Formula & Symmetry & System & Theory & Volume [Å³/atom] & experiment \\
\hline
antifluorite sodium selenide & - & ε_[001] = +1%, uniaxial & DFT-LDA & 24.7 & unstrained Na2Se (Fm-3m): volume 26.31 Å³/atom (diffraction) \\
hexagonal diamond silicon & - & ε_[11̄00] = -1%, uniaxial & DFT-LDA & 19.4 & unstrained Si (Fd-3m): volume 20.02 Å³/atom (298 K, diffraction) \\
MoVSn2Se8 & Pm & - & rev-vdW-DF2 & 23.3 & - \\
SnSi4C3Ge2 & P3m1 & - & GFN1-xTB (tight binding) & 15.5 & - \\
C₂MoSi & No. 156 & +1.5% isotropic strain within the (112̄0) plane & PET-MAD-S 1.6 (machine-learned potential) & 11.7 & - \\
MoSeTe & No. 187 & +1% isotropic strain within the (0001) plane & PBE+D3(BJ) & 22.0 & - \\
6H-zinc sulfide & - & input structure in space group P63mc & PET-MAD-S 1.6 (machine-learned potential) & 19.6 & ZnS (10-layer polytype, P63mc): volume 19.76 Å³/atom (diffraction) \\
TaNbC2 & C2/m & +0.8% uniaxial strain along [001] & PET-OMat-S (machine-learned potential) & 11.4 & - \\
FePd₂Pt & No. 47 & - & SevenNet-l3i5 (machine-learned potential) & 14.6 & - \\
ordered LaCl₁.₅Br₁.₅ & No. 6 & - & DFT (PBEsol) & 27.9 & - \\
KLiTaNbO6 & R3 & - & DFT (PBEsol) & 12.3 & - \\
La₂Sc₂SiSn & No. 107 & - & DFT (PBEsol) & 26.3 & - \\
Al2B2N3P & P3m1 & - & PET-OMat-S (machine-learned potential) & 10.0 & - \\
Fe3Si & Pm-3n & - & DFT (PBEsol) & 11.0 & Fe3Si (Fm-3m): volume 11.24 Å³/atom (diffraction) \\
Ge₄SSe₂Te & No. 6 & ε_[010] = +1.5%, uniaxial & rev-vdW-DF2 & 24.2 & - \\
AgAl₆CoCu₂ & No. 156 & ε_[0001] = -1.6%, uniaxial & SevenNet-l3i5 (machine-learned potential) & 15.3 & - \\
rock-salt silver chloride & No. 225 & +0.5% isotropic strain within the (001) plane & GFN1-xTB (tight binding) & 21.8 & unstrained AgCl (Fm-3m): volume 21.33 Å³/atom (diffraction) \\
Mo₃Se₄Te₄Ti & No. 156 & - & PBE+D3(BJ) & 22.0 & - \\
W3MoS2Se6 & P3m1 & +0.8% biaxial strain in the (0001) plane & CHGNet 0.3.0+D3(BJ) (machine-learned potential) & 19.5 & - \\
Hf₂KLaO₆ & No. 225 & - & LDA+U & 13.4 & - \\
CdPbSeTe & No. 38 & at 4 gigapascals & DFT (PBEsol) & 26.5 & - \\
cubic double perovskite barium magnesium tungstate & - & - & DFT (PBEsol) & 13.1 & volume 13.32 Å³/atom (diffraction) \\
ordered Ge₀.₂₅Si₀.₇₅ & No. 160 & - & DFT (PBEsol) & 20.8 & - \\
ordered Si₁.₅Ge₀.₅C & No. 25 & +0.8% isotropic strain within the (010) plane & PET-OMat-S (machine-learned potential) & 13.6 & - \\
CN₂Ta₂W & No. 38 & ε_[010] = -3%, uniaxial & DFT (PBE) & 11.4 & - \\
CO₈Si₂Sn & No. 115 & - & DFT (PBEsol) & 17.4 & - \\
cubic zirconia & No. 225 & at 3 gigapascals & DFT-LDA & 10.5 & ZrO2 (Fm-3m) at ambient pressure: volume 10.99 Å³/atom (diffraction) \\
HfO₉Pb₃SnZr & No. 6 & - & DFT (PBEsol) & 14.1 & - \\
ordered HgS₀.₅Se₀.₅ & No. 31 & - & DFT (PBEsol) & 27.2 & - \\
MoNb & No. 65 & - & PET-OMat-S (machine-learned potential) & 16.9 & - \\
HgZnS2 & P3m1 & +0.8% uniaxial strain along [0001] & Stillinger-Weber (force field) & 22.4 & - \\
TiSiO4 & C2 & - & DFT (PBE) & 21.1 & - \\